[rev-vdW-DF2] ScAu2Cd (space group Fm-3m, #225): density of states within about 0.2 eV of the Fermi level = 0.530 states/eV per atom, mean Fermi velocity = 6.837 10⁵ m/s
[LDA] TaVSiC3 (space group P3m1, #156): density of states within about 0.2 eV of the Fermi level = 0.569 states/eV per atom
[optB88-vdW] Hf4RhZn (space group P4/mmm, #123), +1% biaxial strain in the (001) plane: density of states within about 0.2 eV of the Fermi level = 0.608 states/eV per atom
[LAK] MnPd2In (space group Fm-3m), +1.5% biaxial strain in the (001) plane, other dimensions held: density of states within about 0.2 eV of the Fermi level = 0.402 states/eV per atom, mean Fermi velocity = 8.753 10⁵ m/s, spin polarisation near the Fermi level = -16.31 %, largest spin moment on one atom = 4.222 μB; vs experiment: unstrained MnPd2In (Fm-3m): ordered moment = 4.3 μB (powder, for Mn, neutron diffraction)